Calculated properties

Compound; Space group; Case; Theory; Remark; Result; measured
V2Pt6B; Fm-3m, #225; -; SevenNet-l3i5 (machine-learned potential); -; cell volume per atom 14.8 Å³/atom; -
Ti2VAu; P4/mmm, #123; -; PBEsol; -; bulk elastic modulus 158 GPa; -
Sr4PbS5; I4/mmm, #139; -; LAK; -; effective mass of electrons 0.26 m_0; -
Cu6AuSn; P-6m2; -; LDA; doubtful: it includes the strain energy of another functional's geometry; enthalpy of formation -0.01 eV per atom; -
BaSr2Sc2O6; I4/mmm; -; LDA; -; hole effective mass (harmonic mean over directions) 1.330 m_0; -
Pt5Ag3; Amm2, #38; +1% biaxial strain in the (001) plane; r2SCAN; -; calculated band-gap energy 0.00 eV; -
Y3Co7Au2; R-3m, #166; -; MACE-MPA-0 (machine-learned potential); -; "elastic constant C44 29.05 GPa; polycrystalline Poisson's ratio ν (Hill average) 0.353; speed of sound (longitudinal, polycrystalline) 4.313 km/s; polycrystalline transverse sound velocity 2.056 km/s; elastic-constant Debye temperature T_D 273.4 K"; -
FeInO4; I41md, #109; -; OFR2; -; net magnetic moment μ 0.00 μB/atom; -
SrMnIn3; Pm-3m; -; r2SCAN; -; "lattice parameter a 5.151 Å; calculated density 5.916 g/cm³; average distance from each atom to its closest neighbor 2.789 Å; shortest Sr–neighbor distance in the first coordination shell 3.643 Å; longest center-to-vertex distance in the Sr coordination polyhedron 3.643 Å"; -
Rb2UBr6; Fm-3m; -; v2-sregTM; doubtful; "DOS near E_F (about ±0.2 eV) 1.026 states/eV per atom; electron spin polarization in an energy window around E_F 100 %"; -
Si2CSn; Pmm2, #25; -; SCAN; doubtful: it includes the strain energy of another functional's geometry; enthalpy of formation 0.89 eV per atom; -
Cs2CaCu2S4; C2/m, #12; -; PET-OMAD-S (machine-learned potential); -; "modulus of rigidity (Hill average) 16.05 GPa; Hill Young's modulus E_H 41.39 GPa; polycrystalline Poisson's ratio ν (Hill average) 0.289; speed of sound (longitudinal, polycrystalline) 3.567 km/s; polycrystalline transverse sound velocity 1.943 km/s; elastic-constant Debye temperature T_D 222.6 K"; -
HfAuCuIn; F-43m, #216; -; PBEsol; -; bulk elastic modulus 144 GPa; -
Hf2TiGe2; P4/mbm, #127; -; PBEsol; -; "DOS near E_F (about ±0.2 eV) 0.855 states/eV per atom; modulus of rigidity (Hill average) 94.35 GPa; Hill Young's modulus E_H 232.8 GPa; elastic constant C11 267.1 GPa; elastic constant C12 77.26 GPa; elastic constant C13 99.56 GPa"; -
ordered NaTlAs0.75P0.25; P1, #1; -; PET-OMAD-S (machine-learned potential); -; lowest optical-branch frequency at the BZ center (negative for an imaginary mode) 22.71 1/cm; -
KAsN2; Fd-3m, #227; -; r2SCAN; -; "strong-absorption onset (α = 10 μm⁻¹) 3.356 eV; power reflection coefficient at 589 nm 14.13 %; index of refraction n for 589 nm light 2.204; extinction coefficient k at 589 nm 0.044; index of refraction n for 193 nm light 2.078; extinction coefficient k at 193 nm 0.981"; -
NaCl-type MgSe; -; at 2 GPa; WC; -; cell volume per atom 19.7 Å³/atom; -
NaAuC2; P4/mmm, #123; +2% biaxial strain in the (001) plane; PBEsol; -; "E_strained − E_unstrained 1.969 meV atom⁻¹; mean in-plane stress σ_∥ (positive = tensile) 0.958 GPa"; -
MgS; P3m1; -; HSE06; -; calculated minimum direct band gap 4.523 eV; -
Bi2O2S; Pnnm, #58; +1% biaxial strain in the (100) plane; HSE06; -; "lattice parameter a 3.876 Å; b 12.04 Å; c 3.874 Å; calculated density 8.851 g/cm³; average distance from each atom to its closest neighbor 2.361 Å; shortest O–neighbor distance in the first coordination shell 2.200 Å"; Bi2O2S (Pnnm): a = 3.874 Å (X-ray diffraction, on the paper's own axes)
KO; Cmce, #64; +1.5% uniaxial strain along [100]; r2SCAN; -; calculated minimum direct band gap 3.027 eV; -
MnZnS2; P3m1; spins ferromagnetic; PBEsol; -; enthalpy of formation -0.60 eV per atom; -
huanzalaite (MgWO4); -; -; SCAN; -; cell volume per atom 10.9 Å³/atom; volume 11.00 Å³/atom (diffraction)
Cd3S2Te; Cm, #8; -; GW (G0W0@PBEsol); -; calculated band-gap energy 1.04 eV; -
ordered Zr0.5Ti0.5SnS4; C2/m, #12; -; TM; doubtful: it includes the strain energy of another functional's geometry; enthalpy of formation -0.98 eV per atom; -
C2H12Ga2N2; P21/c, #14; at 2 GPa; TM; -; effective mass of electrons 1.43 m_0; -
RbNbO3; R3m, #160; on the lattice of KNbO3; HSE06; -; "elastic constant C33 261.1 GPa; elastic constant C44 35.53 GPa; polycrystalline Poisson's ratio ν (Hill average) 0.350; speed of sound (longitudinal, polycrystalline) 5.829 km/s; polycrystalline transverse sound velocity 2.800 km/s; elastic-constant Debye temperature T_D 398.9 K"; -
C4H7BrINTe2; Cc, #9; -; r2SCAN+D4; -; calculated band-gap energy 1.84 eV; -
L10 AuCu; -; -3% biaxial strain in the (100) plane; rev-vdW-DF2; -; "DOS near E_F (about ±0.2 eV) 0.274 states/eV per atom; Fermi-surface average of v_F 11.52 10⁵ m/s; mean in-plane stress σ_∥ (positive = tensile) -1.678 GPa"; -
C12H8AuN5O3; C2; -; TASK; -; hole effective mass (harmonic mean over directions) 5.693 m_0; -
Ag5Cu3; Amm2, #38; -; PBEsol; -; cell volume per atom 14.7 Å³/atom; -
Y3PdIn5; P-62m, #189; +1.5% uniaxial strain along [1-100], other dimensions held; r2SCAN; -; "average distance from each atom to its closest neighbor 2.929 Å; shortest Y–neighbor distance in the first coordination shell 3.003 Å; longest center-to-vertex distance in the Y coordination polyhedron 3.521 Å"; -